{"formula": "rhombohedral TiMoC2", "sg": "R-3m, #166", "xc": "WC", "remark": "doubtful: it includes the strain energy of another functional's geometry", "energy of formation [eV/atom]": -0.6}
{"formula": "Rb2SbCl6", "sg": "Fm-3m", "xc": "r²SCAN", "volume [Å³/atom]": 30, "measured": "volume = 28.96 Å³/atom (293 K, diffraction)"}
{"formula": "hexagonal In2Bi", "sg": "P63/mmc, #194", "case": "neutral bismuth-site vacancy, 36-atom simulation cell", "xc": "r2SCAN+D4", "density of states within about 0.4 eV of the Fermi level [states/eV per atom]": 0.447}
{"formula": "RuPd3", "sg": "Pm-3m", "xc": "GGA-PBEsol", "density [g/cm³]": 12.23, "mean distance to the nearest neighbour [Å]": 2.723, "lattice constant a [Å]": 3.850, "mean distance from Pd to its 12 nearest neighbours [Å]": 2.723, "mean distance from Ru to its 12 nearest neighbours [Å]": 2.723}
{"formula": "(110) β-cobalt aluminide surface", "case": "12.0-Å-thick slab", "xc": "vdW-DF-cx", "remark": "doubtful: it includes the strain energy of another functional's geometry", "surface energy [J/m2]": 2.5}
{"formula": "CoAg", "sg": "P63/mmc", "xc": "LDA", "density of states within about 0.2 eV of the Fermi level [states/eV per atom]": 1.183, "mean Fermi velocity [10⁵ m/s]": 3.047, "spin polarisation near the Fermi level [%]": -74.87, "largest spin moment on one atom [μB]": 1.721}
{"formula": "orthorhombic palladium disulfide", "sg": "Pbca, #61", "case": "free-standing 2D crystal, 2 monolayers", "xc": "LDA", "electron affinity [eV]": 4.9}
{"formula": "monoclinic Ba2ZnSb2", "sg": "C2/c, #15", "case": "zinc-site cadmium, 1 of 6 replaced", "xc": "MACE-MPA-0 (machine-learned potential)", "substitution energy [eV]": 0.1}
{"formula": "(100) orthorhombic WMoN2 surface", "sg": "Pnnm, #58", "case": "7.3-Å-thick slab", "xc": "PET-MAD-S 1.6 (machine-learned potential)", "surface energy [J/m2]": 2.2}
{"formula": "(001) tetragonal MnAu2 surface", "sg": "I4/mmm, #139", "case": "4.3-Å-thick slab", "xc": "GGA-PBE", "net moment [μB/atom]": 1.5}
{"formula": "trigonal Ga2TeSe", "sg": "P3m1, #156", "case": "free-standing 2D crystal, thickness 1 layer", "xc": "PBE0@PBE", "calculated smallest direct gap [eV]": 2.597, "measured": "GaTe0.5Se0.5 (alloy, monoclinic, C2/m): band gap = 1.8 eV (nanostructure, photoluminescence)"}
{"formula": "CoNiCu", "sg": "I4mm", "case": "neutral Ni-on-Co antisite, 27-atom cell, from the pure elements", "xc": "GGA-PBEsol", "defect formation energy [eV]": -0.1}